delafossite CuO2Y (R-3m, rhombohedral), hafnium substitutional on copper, site fraction 1/7 | HSE06 hybrid DFT | a-axis length 3.522 angstrom | lattice constant c 17.22 angstrom | ⟨dNN⟩ (dopant site, 2-fold coordination) 1.974 angstrom | atomic volume change ΔΩ/Ω0 0.716 %
Cu2InPt3 (Cmmm, orthorhombic) | r2SCAN meta-GGA | a-axis length 4.060 angstrom | b lattice parameter 12.16 angstrom | lattice constant c 7.157 angstrom | theoretical density 15.55 g/cm^3 | nearest-neighbor distance averaged over all atoms 2.644 angstrom | smallest interatomic separation 2.595 angstrom
Ca2CuPd2, (100) surface slab, slab thickness of about 7 Å, surface indexed in the ordered cell | DFT (PBEsol) | a-axis length 5.498 angstrom | b lattice parameter 15.25 angstrom | nearest-neighbor distance averaged over all atoms 2.644 angstrom | vertical distance between the top and bottom atoms 6.305 angstrom
GeLiPdSc (F-43m, cubic), lutetium substitutional on scandium, with 12.5% lutetium | HSE06 hybrid DFT | a-axis length 6.276 angstrom | ⟨dNN⟩ (dopant site, 8-fold coordination) 2.769 angstrom | atomic volume change ΔΩ/Ω0 0.999 %
H4CrO2Cl2 (C2/m) | DFT (PBEsol) (remark: not the ground state) | a-axis length 7.746 angstrom | b lattice parameter 8.318 angstrom | lattice constant c 3.827 angstrom
CsK2Au3Sb2 (R-3m), Ba substituting for Cs, 1 in 4 | r2SCAN meta-GGA | a-axis length 6.383 angstrom | lattice constant c 21.51 angstrom | ⟨dNN⟩ (dopant site, 18-fold coordination) 4.034 angstrom | atomic volume change ΔΩ/Ω0 -2.906 %
L12 Ni3Si | r2SCAN meta-GGA | a-axis length 3.465 angstrom [expt.: a = 3.505 Å (β1, L1_2, phase stable below 1040 C)]
AuSb (Fm-3m) | r2SCAN meta-GGA | a-axis length 5.699 angstrom | theoretical density 11.44 g/cm^3 | nearest-neighbor distance averaged over all atoms 2.850 angstrom | smallest interatomic separation 2.850 angstrom
Cl6Cs2CuPd (I4/mmm, tetragonal), sulfur substitutional on chlorine (next to 1 Cu), site fraction 1/24 | r2SCAN meta-GGA | a-axis length 7.154 angstrom | lattice constant c 9.980 angstrom | mean shortest interatomic distance from the doping site 2.219 angstrom | atomic volume change ΔΩ/Ω0 -0.434 %
PbSe2Sn (R-3m, rhombohedral) | r2SCAN meta-GGA | a-axis length 4.312 angstrom | lattice constant c 42.29 angstrom | theoretical density 7.080 g/cm^3 | nearest-neighbor distance averaged over all atoms 3.040 angstrom | smallest interatomic separation 3.017 angstrom
Al5As4GaSb2 (P2, monoclinic), magnesium substitutional on aluminum (site 1 of 3), site fraction 1/10 | r2SCAN meta-GGA | a-axis length 5.830 angstrom | b lattice parameter 5.869 angstrom | lattice constant c 9.271 angstrom | ⟨dNN⟩ (dopant site, 4-fold coordination) 2.639 angstrom | atomic volume change ΔΩ/Ω0 1.090 %
AgFSrTe (P4/nmm, tetragonal) | r2SCAN meta-GGA | a-axis length 4.333 angstrom | lattice constant c 9.688 angstrom [expt.: a = 4.34 Å]
C2CrSc2 (C2/m, monoclinic), lutetium substitutional on scandium (4-fold site), site fraction 1/12 | r2SCAN meta-GGA | a-axis length 10.26 angstrom | b lattice parameter 4.714 angstrom | lattice constant c 6.253 angstrom | ⟨dNN⟩ (dopant site, 4-fold coordination) 2.383 angstrom | atomic volume change ΔΩ/Ω0 0.917 %
BaCu2MgSi2 (P-3m1, trigonal), zinc substitutional on copper, with 5.56% zinc | r2SCAN meta-GGA | a-axis length 4.193 angstrom | lattice constant c 7.724 angstrom | ⟨dNN⟩ (dopant site, 7-fold coordination) 2.672 angstrom | atomic volume change ΔΩ/Ω0 0.330 %
Sb2Se2Te (R3m, rhombohedral), phosphorus substitutional on selenium (6-fold site), site fraction 1/14 | r2SCAN+D3(BJ) | a-axis length 4.091 angstrom | lattice constant c 29.50 angstrom | ⟨dNN⟩ (dopant site, 6-fold coordination) 2.857 angstrom | atomic volume change ΔΩ/Ω0 -1.263 %
GaNbO4 (C2/m, monoclinic) | HSE06 hybrid DFT | a-axis length 12.48 angstrom | b lattice parameter 3.784 angstrom | lattice constant c 6.606 angstrom [expt.: a = 12.66, b = 3.792, c = 6.615 Å (diffraction, on the paper's own axes)]
RhSn2 (I4/mcm, tetragonal), zirconium substitutional on rhodium, site fraction 1/8 | r2SCAN meta-GGA | a-axis length 6.544 angstrom | lattice constant c 5.710 angstrom | ⟨dNN⟩ (dopant site, 10-fold coordination) 2.926 angstrom | atomic volume change ΔΩ/Ω0 3.433 %
BaCl2H2O7 (C2/c, monoclinic), selenium substitutional on chlorine, site fraction 1/4 | HSE06 hybrid DFT | a-axis length 12.79 angstrom | b lattice parameter 8.047 angstrom | lattice constant c 9.000 angstrom | ⟨dNN⟩ (dopant site, 3-fold coordination) 1.646 angstrom | atomic volume change ΔΩ/Ω0 1.959 %
Au2InLu2 (P4/mbm, tetragonal), copper substitutional on gold, site fraction 1/12 | r2SCAN meta-GGA | a-axis length 7.729 angstrom | lattice constant c 3.672 angstrom | ⟨dNN⟩ (dopant site, 9-fold coordination) 2.887 angstrom | atomic volume change ΔΩ/Ω0 -0.752 %
HfSe3 (P21/m), Pb substituting for Se (site 2 of 3), 1 in 24 | r2SCAN+rVV10 | a-axis length 5.308 angstrom | b lattice parameter 3.717 angstrom | lattice constant c 9.806 angstrom | mean shortest interatomic distance from the doping site 2.793 angstrom | atomic volume change ΔΩ/Ω0 0.804 %
In3S6Sc (R3, rhombohedral), gallium substitutional on indium (site 1 of 3), site fraction 1/12 | r2SCAN meta-GGA | a-axis length 6.545 angstrom | lattice constant c 17.64 angstrom | ⟨dNN⟩ (dopant site, 6-fold coordination) 2.533 angstrom | atomic volume change ΔΩ/Ω0 -1.096 %
N3Sc2Y (Pmmn, orthorhombic) | r2SCAN meta-GGA | a-axis length 3.265 angstrom | b lattice parameter 4.663 angstrom | lattice constant c 9.844 angstrom | theoretical density 4.894 g/cm^3 | nearest-neighbor distance averaged over all atoms 2.276 angstrom | smallest interatomic separation 2.251 angstrom
HgZn5Te6 (R3), Li substituting for Zn (site 1 of 3), 1 in 10 | r2SCAN meta-GGA | a-axis length 7.537 angstrom | lattice constant c 21.67 angstrom | ⟨dNN⟩ (dopant site, 4-fold coordination) 2.707 angstrom | atomic volume change ΔΩ/Ω0 -0.014 %
Li3YAs2 (C2/m), Ge substituting for As, 1 in 8 | r2SCAN meta-GGA | a-axis length 7.329 angstrom | b lattice parameter 4.237 angstrom | lattice constant c 6.772 angstrom | ⟨dNN⟩ (dopant site, 10-fold coordination) 2.810 angstrom | atomic volume change ΔΩ/Ω0 0.322 %
Cu2S3Si (Cmc21, orthorhombic), iron substitutional on silicon, site fraction 1/6 | r2SCAN meta-GGA | a-axis length 10.90 angstrom | b lattice parameter 6.354 angstrom | lattice constant c 6.081 angstrom | ⟨dNN⟩ (dopant site, 4-fold coordination) 2.258 angstrom | atomic volume change ΔΩ/Ω0 0.558 %
Al6CoIrNi4 (Fmm2, orthorhombic), gallium substitutional on aluminum (next to 6 Al, 2 Co, 2 Ir and 4 Ni), site fraction 1/12 | r2SCAN meta-GGA | a-axis length 5.706 angstrom | b lattice parameter 5.708 angstrom | lattice constant c 17.73 angstrom | ⟨dNN⟩ (dopant site, 14-fold coordination) 2.680 angstrom | atomic volume change ΔΩ/Ω0 0.177 %
Co3GaMn2 (P-3m1, trigonal) | DFT (PBEsol) | a-axis length 3.976 angstrom | lattice constant c 9.762 angstrom
Mn3Si2Te6 (P-31c, trigonal) | r2SCAN meta-GGA (remark: not the ground state) | a-axis length 7.076 angstrom | lattice constant c 14.46 angstrom [expt.: a = 7.029, c = 14.255 Å]
AgNi2Ti2 (P4/mbm, tetragonal) | r2SCAN meta-GGA | a-axis length 6.938 angstrom | lattice constant c 2.931 angstrom
AsSSn4Te2 (P2/m, monoclinic) | r2SCAN meta-GGA | a-axis length 7.394 angstrom | b lattice parameter 4.269 angstrom | lattice constant c 7.458 angstrom
chalcopyrite CdGeP2 (I-42d, tetragonal), nickel substitutional on germanium, site fraction 1/8 | r2SCAN meta-GGA | a-axis length 5.721 angstrom | lattice constant c 10.84 angstrom | ⟨dNN⟩ (dopant site, 4-fold coordination) 2.203 angstrom | atomic volume change ΔΩ/Ω0 -1.252 %
Cu3AsS4 (Pmn21), Au substituting for As, 1 in 4 | r2SCAN meta-GGA | a-axis length 7.403 angstrom | b lattice parameter 6.388 angstrom | lattice constant c 6.163 angstrom | ⟨dNN⟩ (dopant site, 4-fold coordination) 2.395 angstrom | atomic volume change ΔΩ/Ω0 0.675 %